Computed values

DFT (r2SCAN) predicts that a (010) slab of Al2MgSiN4 (Pmn21, #31) has a surface energy of 2.14 J/m2. DFT (r2SCAN) predicts that the (11-20) surface of ErInO3 (P63cm) has a surface energy of 1.05 J/m2. r2SCAN+rVV10 gives a (021) slab of In4NiMg (Cmcm, #63) (nonmagnetic calculation) a surface energy of 0.84 J/m2. DFT (r2SCAN) gives Ge3P4 (P-43m, #215) a density of 3.98 g/cm³, an energy above competing phases of 45 meV/atom and a cohesive energy of 3.57 eV/atom. DFT (r2SCAN) gives a (111) slab of ordered Zr0.75Ti0.25O2 (P1, #1) a surface energy of 1.26 J/m2. As measured, YPO4 (I41/amd) has an optical gap of 8.55 eV (powder, 7 K, exciton peak in VUV luminescence excitation spectrum) and a band gap of 8.1 eV. hybrid DFT (HSE06) gives hexagonal YPO4 a calculated least direct gap of 7.26 eV and a calculated band gap with spin-orbit coupling of 7.26 eV. r2SCAN+rVV10, from the Fermi surface gives Y5Ge2Bi2 (Cmce, #64) a mean plasma frequency of 1.76 eV. anisotropic Eliashberg theory in r2SCAN gives Zr4N5 (C2/m, #12) a superconducting temperature by anisotropic Eliashberg theory in r2SCAN, with any correction for spin-orbit coupling of 9.4 K.